Relaxed structures from a DFT study of C on Se's site in Sb2Se3 (Pnma)

They can include metastable forms and reference structures, such as a clean host or a free molecule. Learned potentials proposed many of the starting structures, and made any amorphous part.

A periodic cell (CSb24Se35, charge +3, net moment 1 μB), relaxed in DD-RSH-CAM:
60
Lattice="0 0 -11.609 0 -11.9659 0 -12.0115 0 0" pbc="T T T"
Sb -4.325 -1.196 -11.215
Se -10.472 -0.844 -11.08
Sb -4.168 -8.998 -10.982
Se -10.49 -8.826 -11.024
Sb -4.24 -5.067 -11.039
Se -10.493 -4.861 -11.023
Se -6.733 -5.174 -10.274
Se -6.653 -9.094 -10.227
Se -6.723 -1.107 -10.185
Sb -11.649 -6.832 -9.651
Sb -11.573 -10.822 -9.648
Sb -11.596 -2.869 -9.607
Se -3.606 -3.083 -9.352
Se -3.545 -11.074 -9.35
Se -3.567 -7.076 -9.254
Sb -5.815 -10.94 -8.077
Se -9.472 -10.81 -8.019
Se -9.542 -6.816 -8.042
Se -9.487 -2.818 -8.039
Sb -5.835 -7.056 -7.671
Sb -5.853 -3.089 -7.734
Se -0.678 -8.798 -7.35
Se -0.638 -4.773 -7.348
Se -0.623 -0.817 -7.316
Se -4.617 -1.021 -6.584
Se -4.7 -9.095 -6.485
Se -4.526 -5.061 -6.511
Sb -10.36 -8.779 -6.254
Sb -10.303 -4.813 -6.262
Sb -10.301 -0.833 -6.235
Sb -1.767 -10.694 -5.455
Sb -1.769 -6.746 -5.381
Sb -1.715 -2.753 -5.421
Se -7.597 -7.081 -5.203
Se -7.478 -3.078 -5.136
Se -11.449 -10.786 -4.359
Se -11.413 -6.794 -4.358
Se -11.396 -2.816 -4.332
Sb -5.303 -1.923 -4.054
Sb -6.429 -5.158 -3.886
Sb -6.466 -8.933 -3.59
Se -2.575 -8.766 -3.64
Se -2.548 -4.788 -3.625
Se -2.518 -0.743 -3.62
C -6.463 -0.49 -2.938
Se -8.2 -0.977 -2.432
Se -8.725 -9.122 -2.295
Se -8.586 -5.088 -2.306
Sb -0.454 -8.78 -2.022
Sb -0.442 -4.787 -2.031
Sb -0.422 -0.78 -1.928
Se -5.589 -11.259 -1.756
Se -5.52 -7.268 -1.741
Se -5.347 -3.221 -1.425
Se -1.584 -6.784 -0.653
Se -1.588 -10.749 -0.615
Sb -7.903 -7.109 -0.581
Se -1.581 -2.785 -0.632
Sb -7.762 -3.208 -0.453
Sb -7.924 -11.136 -0.35

A periodic cell (CSb24Se35, charge +2), relaxed in DD-RSH-CAM with forces of up to 0.17 eV/Å left:
60
Lattice="0 0 -11.609 0 -11.9659 0 -12.0115 0 0" pbc="T T T"
Sb -4.313 -1.065 -11.281
Sb -4.299 -8.914 -11.25
Sb -4.318 -4.988 -11.218
Se -10.558 -5.02 -10.923
Se -10.5 -0.972 -10.928
Se -10.465 -9.098 -10.834
Sb -0.06 -11.012 -10.144
Se -6.608 -8.998 -10.103
Se -6.685 -5 -10.143
Se -6.628 -1.003 -10.146
Sb -11.752 -7.052 -9.605
Sb -11.756 -2.986 -9.635
Se -3.368 -10.984 -9.506
Se -3.499 -6.978 -9.4
Se -3.504 -2.997 -9.416
Se -9.563 -7.022 -8.057
Se -9.557 -2.973 -8.084
Sb -5.49 -10.951 -8.013
Sb -5.647 -6.988 -7.853
Sb -5.642 -2.972 -7.852
Se -0.636 -8.996 -7.271
Se -0.65 -4.984 -7.332
Se -0.63 -0.937 -7.278
Se -7.963 -10.958 -6.497
Se -4.55 -9.012 -6.441
Sb -10.222 -4.985 -6.428
Se -4.542 -4.972 -6.433
Se -4.565 -0.954 -6.423
Sb -10.38 -1.233 -6.076
Sb -10.39 -8.743 -6.036
Sb -1.765 -10.932 -5.437
Sb -1.809 -6.918 -5.441
Sb -1.815 -2.957 -5.428
Se -7.611 -7.102 -5.247
Se -7.633 -2.996 -5.212
C -7.261 -11.021 -4.837
Se -11.407 -6.92 -4.368
Se -11.41 -3.006 -4.361
Se -11.453 -10.961 -4.249
Sb -6.443 -0.906 -3.956
Sb -6.446 -9.174 -3.911
Sb -6.486 -5.052 -3.926
Se -2.516 -8.928 -3.602
Se -2.399 -4.957 -3.607
Se -2.507 -1.01 -3.599
Se -8.58 -9.037 -2.293
Se -8.571 -0.972 -2.294
Sb -0.332 -8.894 -2.171
Se -8.588 -5.018 -2.249
Sb -0.309 -1.032 -2.168
Sb -0.346 -4.965 -1.814
Se -5.397 -10.976 -1.539
Se -5.386 -6.976 -1.512
Se -5.385 -3.035 -1.515
Se -1.526 -10.937 -0.804
Se -1.546 -6.967 -0.642
Se -1.525 -2.954 -0.625
Sb -7.772 -11.014 -0.512
Sb -7.756 -7.006 -0.524
Sb -7.743 -3.041 -0.498

A periodic cell (CSb24Se35, charge +1, net moment 1 μB), relaxed in DD-RSH-CAM with forces of up to 0.22 eV/Å left:
60
Lattice="0 0 -11.609 0 -11.9659 0 -12.0115 0 0" pbc="T T T"
Sb -4.335 -4.988 -11.254
Sb -4.301 -1.038 -11.262
Sb -4.291 -8.937 -11.24
Se -10.56 -5.031 -10.92
Se -10.502 -0.982 -10.912
Se -10.471 -9.094 -10.834
Se -6.633 -1.002 -10.15
Sb -0.07 -11.014 -10.141
Se -6.624 -8.989 -10.132
Se -6.677 -4.998 -10.143
Sb -11.736 -7.054 -9.582
Sb -11.739 -2.995 -9.617
Se -3.354 -10.978 -9.519
Se -3.499 -6.994 -9.411
Se -3.496 -2.986 -9.425
Se -9.55 -2.974 -8.062
Sb -5.541 -10.963 -8.027
Se -9.55 -7.031 -8.038
Sb -5.633 -6.983 -7.851
Sb -5.622 -2.975 -7.849
Se -0.637 -4.985 -7.325
Se -0.541 -9.023 -7.242
Se -0.532 -0.93 -7.248
Se -8.141 -10.949 -6.595
Se -4.571 -9.015 -6.446
Sb -10.22 -4.99 -6.398
Se -4.527 -4.974 -6.438
Se -4.565 -0.953 -6.433
Sb -10.283 -8.775 -5.982
Sb -10.274 -1.206 -6.016
Sb -1.722 -10.936 -5.454
Sb -1.784 -6.929 -5.426
Sb -1.786 -2.944 -5.42
Se -7.621 -7.08 -5.244
Se -7.63 -3.002 -5.229
C -7.34 -11.011 -4.904
Se -11.419 -6.902 -4.319
Se -11.422 -3.038 -4.308
Se -11.424 -10.965 -4.238
Sb -6.492 -9.213 -3.986
Sb -6.503 -0.853 -4.015
Sb -6.501 -5.039 -3.882
Se -2.493 -8.944 -3.61
Se -2.46 -4.961 -3.615
Se -2.491 -1.001 -3.602
Se -8.595 -9.015 -2.286
Se -8.594 -0.992 -2.276
Sb -0.318 -8.881 -2.159
Se -8.604 -5.01 -2.239
Sb -0.295 -1.051 -2.164
Sb -0.388 -4.967 -1.867
Se -5.403 -10.973 -1.555
Se -5.398 -6.967 -1.518
Se -5.398 -3.032 -1.521
Se -1.515 -10.942 -0.809
Se -1.559 -6.977 -0.648
Se -1.53 -2.945 -0.63
Sb -7.78 -11.001 -0.536
Sb -7.763 -7.016 -0.508
Sb -7.752 -3.017 -0.487

A periodic cell (CSb24Se35), relaxed in DD-RSH-CAM with forces of up to 0.19 eV/Å left:
60
Lattice="0 0 -11.609 0 -11.9659 0 -12.0115 0 0" pbc="T T T"
Sb -4.346 -4.959 -11.381
Sb -4.316 -9.031 -11.184
Sb -4.306 -0.889 -11.208
Se -10.492 -9.118 -10.76
Se -10.523 -5.041 -10.849
Se -10.512 -0.969 -10.84
Se -6.7 -4.976 -10.285
Se -6.692 -8.943 -10.191
Se -6.695 -1.025 -10.238
Sb -0.136 -11.021 -10.069
Sb -11.705 -7.056 -9.507
Se -3.489 -6.931 -9.498
Sb -11.703 -3.011 -9.548
Se -3.495 -3.007 -9.518
Se -3.521 -10.966 -9.448
Se -9.538 -2.981 -7.969
Se -9.531 -7.041 -7.95
Sb -5.56 -6.934 -7.893
Sb -5.559 -2.965 -7.891
Sb -5.778 -10.937 -7.39
Se -0.619 -4.991 -7.23
Se -0.476 -9.039 -7.132
Se -0.483 -0.936 -7.144
Se -8.667 -10.966 -6.89
Se -4.466 -4.934 -6.482
Se -4.354 -1.04 -6.476
Se -4.386 -8.867 -6.447
Sb -10.212 -5.007 -6.307
Sb -10.216 -8.831 -5.869
Sb -10.223 -1.184 -5.904
C -7.197 -10.98 -5.538
Sb -1.674 -10.96 -5.381
Se -7.541 -7.046 -5.291
Sb -1.75 -6.966 -5.298
Se -7.544 -2.955 -5.283
Sb -1.745 -2.964 -5.295
Se -11.391 -10.974 -4.156
Sb -6.598 -9.241 -4.203
Se -11.423 -6.886 -4.159
Se -11.417 -3.079 -4.153
Sb -6.589 -0.749 -4.218
Sb -6.425 -5.003 -3.736
Se -2.462 -8.967 -3.517
Se -2.509 -4.973 -3.517
Se -2.471 -0.994 -3.517
Se -8.627 -9.065 -2.397
Se -8.615 -0.905 -2.402
Se -8.62 -4.994 -2.314
Sb -0.279 -8.861 -2.068
Sb -0.272 -1.085 -2.071
Sb -0.394 -4.973 -1.836
Se -5.431 -6.981 -1.661
Se -5.427 -2.988 -1.671
Se -5.382 -10.945 -1.526
Se -1.518 -10.945 -0.75
Sb -7.78 -10.982 -0.582
Sb -7.743 -7.048 -0.555
Se -1.534 -6.986 -0.572
Sb -7.742 -2.951 -0.553
Se -1.52 -2.946 -0.561

A periodic cell (CSb24Se35, charge -1, net moment 1 μB), relaxed in DD-RSH-CAM with forces of up to 0.18 eV/Å left:
60
Lattice="0 0 -11.609 0 -11.9659 0 -12.0115 0 0" pbc="T T T"
Sb -4.365 -4.98 -11.338
Sb -4.261 -9.051 -11.091
Sb -4.233 -0.9 -11.098
Se -10.49 -8.997 -10.954
Se -10.501 -5.022 -10.956
Se -10.489 -1.041 -10.952
Se -6.681 -8.94 -10.179
Se -6.681 -4.978 -10.177
Se -6.667 -1.053 -10.214
Sb -11.681 -10.999 -9.628
Sb -11.69 -7.01 -9.621
Sb -11.683 -3.025 -9.62
Se -3.605 -10.971 -9.354
Se -3.494 -6.969 -9.422
Se -3.488 -2.994 -9.435
Se -9.543 -6.985 -8.052
Se -9.526 -10.984 -8.026
Se -9.536 -3.022 -8.046
Sb -5.611 -6.955 -7.85
Sb -5.588 -2.954 -7.836
Se -0.634 -8.982 -7.288
Se -0.634 -4.98 -7.275
Se -0.621 -0.988 -7.284
Sb -6.045 -10.964 -6.989
Se -4.443 -8.928 -6.471
Se -4.49 -4.95 -6.465
Se -4.402 -0.995 -6.451
Sb -10.277 -8.954 -6.256
Sb -10.264 -1.062 -6.253
Sb -10.27 -5.015 -6.222
Sb -1.742 -6.956 -5.358
Sb -1.726 -2.97 -5.359
Sb -1.712 -10.946 -5.334
Se -7.559 -7.111 -5.248
Se -7.556 -2.925 -5.24
C -6.822 -10.996 -4.954
Se -11.361 -10.966 -4.29
Se -11.378 -6.973 -4.332
Se -11.366 -3.004 -4.329
Sb -6.412 -9.161 -3.878
Sb -6.416 -0.869 -3.886
Sb -6.502 -5.02 -3.815
Se -2.47 -4.97 -3.572
Se -2.46 -8.954 -3.55
Se -2.46 -0.986 -3.547
Se -8.54 -9.067 -2.293
Se -8.632 -5.003 -2.297
Se -8.539 -0.927 -2.296
Sb -0.311 -8.937 -1.986
Sb -0.333 -4.952 -1.955
Sb -0.307 -0.96 -1.996
Se -5.401 -6.946 -1.564
Se -5.393 -3.035 -1.586
Se -5.394 -10.966 -1.473
Se -1.528 -6.939 -0.654
Se -1.517 -2.952 -0.653
Se -1.472 -10.928 -0.648
Sb -7.731 -7.037 -0.491
Sb -7.724 -2.981 -0.494
Sb -7.742 -10.992 -0.419

A periodic cell (CSb24Se35, charge -2), relaxed in DD-RSH-CAM:
60
Lattice="0 0 -11.609 0 -11.9659 0 -12.0115 0 0" pbc="T T T"
Sb -4.377 -4.97 -11.397
Sb -4.247 -9.039 -11.073
Sb -4.238 -0.908 -11.08
Se -10.509 -9.001 -10.944
Se -10.516 -5.027 -10.947
Se -10.507 -1.044 -10.94
Se -6.674 -8.951 -10.181
Se -6.676 -4.983 -10.217
Se -6.666 -1.035 -10.185
Sb -11.686 -11.006 -9.606
Sb -11.701 -7.012 -9.599
Sb -11.692 -3.035 -9.593
Se -3.58 -10.968 -9.351
Se -3.49 -6.966 -9.424
Se -3.484 -3.002 -9.435
Se -9.513 -10.985 -8.03
Se -9.549 -6.998 -8.048
Se -9.54 -3.013 -8.046
Sb -5.596 -6.939 -7.825
Sb -5.574 -2.962 -7.823
Se -0.616 -8.979 -7.274
Se -0.619 -4.991 -7.273
Se -0.611 -1.002 -7.273
Sb -6.051 -10.952 -6.914
Se -4.462 -4.962 -6.455
Se -4.455 -8.845 -6.404
Se -4.393 -1.057 -6.433
Sb -10.249 -8.975 -6.242
Sb -10.236 -5.021 -6.211
Sb -10.24 -1.053 -6.243
Sb -1.739 -6.96 -5.363
Sb -1.719 -2.98 -5.363
Sb -1.711 -10.95 -5.336
Se -7.602 -7.032 -5.273
Se -7.591 -2.962 -5.279
C -6.877 -10.979 -4.986
Se -11.356 -10.97 -4.295
Se -11.363 -6.976 -4.343
Se -11.351 -3.001 -4.333
Sb -6.432 -9.206 -3.923
Sb -6.55 -5.003 -3.884
Sb -6.423 -0.792 -3.938
Se -2.449 -8.96 -3.554
Se -2.472 -4.974 -3.567
Se -2.45 -0.987 -3.556
Se -8.564 -9.073 -2.29
Se -8.625 -4.989 -2.276
Se -8.557 -0.936 -2.296
Sb -0.296 -8.937 -1.988
Sb -0.328 -4.956 -1.967
Sb -0.295 -0.967 -1.999
Se -5.403 -6.952 -1.563
Se -5.395 -3.024 -1.564
Se -5.386 -10.978 -1.483
Se -1.469 -10.929 -0.66
Se -1.528 -6.944 -0.666
Se -1.516 -2.957 -0.665
Sb -7.729 -7.061 -0.487
Sb -7.731 -2.964 -0.488
Sb -7.745 -10.998 -0.447
